Calculations on B2NAs (P-4m2, no. 115) (+2% biaxial strain in the (001) plane) with DFT (PBEsol) yield a V/N of 9.8 A^3/atom.

With PET-OMAD-S (machine-learned potential), we obtain for ordered Na1.5Li0.5O (Pn-3m, no. 224) a V/N of 12.9 A^3/atom.

With DFT (PBE), we obtain for CdS (Cmc2_1, no. 36) a V/N of 25.9 A^3/atom. In experiments on CdS (F-43m), the volume is 24.81 Å³/atom (diffraction).

With vdW-DF-C09, we obtain for SrGaGeH (P3m1) (+1% biaxial strain in the (0001) plane) a V/N of 19.2 A^3/atom.

With DFT (PBE), we obtain for ZrTa2B6 (R-3m) a V/N of 9.5 A^3/atom.

With DFT (PBE), we obtain for Na8SO3 (Pm-3m) a V/N of 16.8 A^3/atom.

With BLYP, we obtain for cubic double perovskite WMgBa2O6 a V/N of 14.2 A^3/atom. When it is measured, the volume is 13.35 Å³/atom (diffraction).

With DFT (PBEsol), we obtain for L12 Al3Sc a V/N of 16.9 A^3/atom.

With WC, we obtain for ZnIn2 (Fm-3m) a V/N of 23.0 A^3/atom.

Calculations on BeTe (F-43m, no. 216) (-1.6% biaxial strain in the (001) plane) with LAK yield a V/N of 22.9 A^3/atom.

Calculations on antifluorite Li2S (at 3 GPa) with DFT (PBEsol) yield a V/N of 14.1 A^3/atom. Experimentally, Li2S (Fm-3m) at ambient pressure has a volume of 15.62 Å³/atom (diffraction).

With DFT (PBEsol), we obtain for MoSrS4 (I4_1/a, no. 88) a V/N of 25.1 A^3/atom.

Calculations on RhSe2 (P4_2/mnm, no. 136) with vdW-DF-cx yield a V/N of 20.4 A^3/atom. In the lab, RhSe2 (Pa-3) shows a volume of 17.84 Å³/atom (diffraction).

Calculations on fcc Ir with r2SCAN meta-GGA yield a V/N of 14.2 A^3/atom. As measured, it has a volume of 14.15 Å³/atom (diffraction).

Calculations on ZnNaSb (P4/nmm, no. 129) (-2% biaxial strain in the (001) plane) with PET-OMAD-S (machine-learned potential) yield a V/N of 23.2 A^3/atom. Experiment gives unstrained ZnNaSb (P4/nmm) a volume of 24.61 Å³/atom (diffraction).

Calculations on rutile SnO2 (started as rutile) with rev-vdW-DF2 yield a V/N of 12.7 A^3/atom. Measurements on SnO2 (P42/mnm) find a volume of 11.91 Å³/atom (diffraction).

Calculations on La2O2Te (I4/mmm, no. 139) (+1.5% biaxial strain in the (001) plane) with PET-OMAD-S (machine-learned potential) yield a V/N of 21.7 A^3/atom. In the lab, unstrained La2O2Te (I4/mmm) shows a volume of 22.26 Å³/atom (diffraction).

With revPBE, we obtain for zinc-blende BeS (at 6 GPa) a V/N of 13.9 A^3/atom.

Calculations on α-AlH3 with PET-OMAD-S (machine-learned potential) yield a V/N of 8.0 A^3/atom. Experimentally, AlH3 (Pnnm) has a volume of 9.52 Å³/atom (293 K, diffraction).

With DFT (PBE), we obtain for wurtzite AgBr (P63mc) a V/N of 31.5 A^3/atom. Experimentally, AgBr (Fm-3m) has a volume of 24.07 Å³/atom (diffraction).

With DFT (PBEsol), we obtain for Nb (Im-3m, no. 229) a V/N of 17.4 A^3/atom. As measured, it has a volume of 17.98 Å³/atom (diffraction).

With DFT (PBEsol), we obtain for 2H-InCuO2 (P6_3/mmc, no. 194) a V/N of 13.5 A^3/atom. Measurements on InCuO2 (R-3m) find a volume of 13.60 Å³/atom (diffraction).

With DFT (PBEsol), we obtain for NiGa2 (P-3m1) a V/N of 13.8 A^3/atom.

Calculations on CsCl-type CaHg (Pm-3m) with PET-OMAD-S (machine-learned potential) yield a V/N of 25.7 A^3/atom.